{"formula": "InP(110)", "case": "6.3 Å film", "xc": "DFT-PBEsol", "electron affinity [eV]": 4.71, "experiment": "electron affinity 4.4 eV ((110) face, derived from the photoelectric threshold)"}